ordered Ge0.5Si2.5N4 [Pm, #6] (+1% uniaxial strain along [100]) was studied in PBE+D3(BJ), where its calculated energy gap equals 3.89 eV. A 2D sheet of ZrSnSe4 (zirconium tin selenide) (+4.8% uniaxial strain in its plane, at right angles to a shortest lattice vector, other dimensions held) was studied in PET-MAD-S 1.6 (machine-learned potential), where its strain energy equals 16.20 meV/atom and its uniaxial stress as force per unit width (positive for tension) equals 2.471 N/m. Within PBEsol, BeZnS2 [R3m] (+3% biaxial strain in the (0001) plane, other dimensions held) is found to have a mean nearest-neighbour (NN) spacing of 2.184 Å, a shortest Zn–neighbor distance in the first coordination shell of 2.310 Å and a longest Zn–neighbour distance in the first coordination sphere of 2.332 Å. Within PBEsol, beta-trisilicon tetranitride [P63/m, #176] (started as P63/m) is found to have a lowest ω_opt(Γ) (< 0 if imaginary) of 174.3 1/cm, an average high-frequency dielectric constant of 4.307, a mean long-wavelength refractive index of 2.075 and a birefringence (n_e − n_o) of 0.019. Experiment gives it an electronic permittivity of 4 and a refractive index of 2.05 (β, at 589 nm, in the basal plane). Within PBEsol, HfZr3O8 [P-4m2] (-1.6% biaxial strain in the (001) plane) is found to have a (001) out-of-plane strain of 0.752 %. Within MACE-MPA-0 (machine-learned potential), PdPtSbBi [P3m1] is found to have a bulk modulus of 102 GPa. alpha-quartz BeF2 [P3121] (+1.5% shear strain between [11-20] and [0001]) was studied in PBE, where its calculated minimum direct band gap equals 8.383 eV. NbNO [I41md, #109] (at 16 GPa) was studied in PBE0@PBE, where its calculated energy gap equals 2.93 eV. In the lab, NbNO (P21/c) shows a band gap of 2.1 eV (film).